## TaGeSi (P4/mmm)
DFT-PBEsol results
average volume per atom: 15 A^3/atom

## MoReS4 (P-6m2)
revPBE results
N(E) within ~0.2 eV of E$_{F}$: 0.612 states/eV per atom

## CdSn$_{2}$CuO$_{4}$ (P4mm), at 3 GPa
rev-vdW-DF2 results
remark: doubtful
N(E) within ~0.2 eV of E$_{F}$: 0.145 states/eV per atom

## VCr$_{3}$N$_{4}$ (Pmmm)
DFT-PBE results
remark: not the ground state; doubtful
E$_{form}$: -0.5 eV atom⁻¹

## fluorite-type PtSn$_{2}$
DFT-PBEsol results
N(E) within ~0.2 eV of E$_{F}$: 0.347 states/eV per atom
Hill-averaged shear modulus G$_{H}$: 26.96 GPa
E$_{VRH}$: 74.56 GPa
elastic constant C$_{11}$: 149.9 GPa
elastic constant C$_{12}$: 83.97 GPa
elastic constant C$_{44}$: 23.57 GPa

## paraelectric LiNbO$_{3}$, at 12 GPa
HSE06@PBE results
calculated bandgap: 4.7 eV
lab value: LiNbO3 (trigonal, R3c) at ambient pressure: band gap 4.0 eV

## Heusler LuCu$_{2}$In (Fm-3m)
PET-OMAD-S (machine-learned potential) results
min. optical phonon freq. at Γ (imag. as negative): 107.5 cm^-1

## In$_{2}$Ga$_{3}$AlN$_{6}$ (Cm)
DFT-PBE results
average volume per atom: 13 A^3/atom

## GeBi$_{2}$Sb$_{2}$Se$_{7}$ (P-3m1)
DFT (LDA) results
E$_{form}$: -0.3 eV atom⁻¹

## Mg2ZnO3 (Immm), +1% biaxial strain in the (010) plane
PBE+D3 results
calculated bandgap: 2.6 eV

## Fe$_{3}$Si (Pm-3m)
DFT-PBEsol results
remark: doubtful
Hill-averaged shear modulus G$_{H}$: 69.87 GPa
E$_{VRH}$: 188.6 GPa
Voigt-Reuss-Hill Poisson ratio ν$_{VRH}$: 0.350
lab value: Fe3Si (Fm-3m): shear modulus 88 GPa (experimental value quoted from Rausch and Kayser), Young's modulus 200 GPa (polycrystal, 293 K, flexural resonance)

## GeSc2S2Te2, sheet, -1% biaxial strain in its plane
hybrid DFT (HSE06) results
remark: doubtful
work function φ: 5.3 eV